## ordered CdSe0.5Te0.5 (space group P3m1)
GGA-PBEsol results
lattice constant a: 4.448 Å
lattice constant c: 7.279 Å
density: 5.745 g/cm³
mean distance to the nearest neighbour: 2.683 Å
shortest distance between two atoms: 2.637 Å

## SrLiFeO3 (space group P2/m)
GGA-PBEsol results
lattice constant a: 5.945 Å
lattice constant b: 3.427 Å
lattice constant c: 7.919 Å
β of the conventional cell: 108.6 °

## ZrN (space group I4/mmm), C-for-N substitution, biaxial ε∥ = -3% on (001), 25% C
GGA-PBE results
lattice constant a: 3.153 Å
lattice constant c: 4.713 Å
mean distance from the doped site to its 6 nearest neighbours: 2.252 Å
change in volume per atom: 1.188 %

## ordered Ge0.25Si0.75O2 (space group Cmmm)
GGA-PBE results
lattice constant a: 6.049 Å
lattice constant b: 6.101 Å
lattice constant c: 5.494 Å

## defect chalcopyrite CdAl2Te4 (space group I-4), Zn-for-Al substitution (site 2 of 2), 1 out of 10
GGA-PBE results
lattice constant a: 6.266 Å
lattice constant c: 11.96 Å
mean distance from the doped site to its 4 nearest neighbours: 2.679 Å
change in volume per atom: -0.561 %

## periclase (MgO)
GGA-PBE results
lattice constant a: 4.254 Å
density: 3.478 g/cm³
mean distance to the nearest neighbour: 2.127 Å
shortest distance between two atoms: 2.127 Å
experiment: a = 4.2 Å (fcc), density = 3.58 g/cm³ (magnesia)

## LaSbTe (space group P4/nmm)
GGA-PBEsol results
lattice constant a: 4.362 Å
lattice constant c: 9.477 Å
experiment: a = 4.44 Å

## SnZnS2 (space group R-3m), As substituting for S (next to 3 Zn), 1 in 16
rev-vdW-DF2 results
lattice constant a: 3.889 Å
lattice constant c: 44.22 Å
mean distance from the doped site to its 3 nearest neighbours: 2.370 Å
change in volume per atom: -3.164 %

## Ru3IrO8 (space group Pmmm), Cr substituting for Ru (site 1 of 3), 1 in 6
GGA-PBE results
lattice constant a: 3.119 Å
lattice constant b: 6.390 Å
lattice constant c: 6.394 Å
mean distance from the doped site to its 6 nearest neighbours: 1.954 Å
change in volume per atom: -0.998 %

## BeCd2Te3 (space group P3m1), I substituting for Te (next to 3 Be and 1 Cd), 1 in 12
GGA-PBEsol results
lattice constant a: 4.456 Å
lattice constant c: 10.79 Å
mean distance from the doped site to its 4 nearest neighbours: 3.289 Å
change in volume per atom: 3.158 %

## SbSI (space group Pnma), Sn-for-Sb substitution, 1 out of 8
PBE+D3(BJ) results
lattice constant a: 8.444 Å
lattice constant b: 4.031 Å
lattice constant c: 10.18 Å
mean distance from the doped site to its 3 nearest neighbours: 2.667 Å
change in volume per atom: 0.170 %

## TaGe2 (space group P6222), Zn-for-Ge substitution, 5.56% Zn-doped
GGA-PBEsol results
lattice constant a: 4.928 Å
lattice constant c: 6.760 Å
mean distance from the doped site to its 10 nearest neighbours: 2.760 Å
change in volume per atom: -0.297 %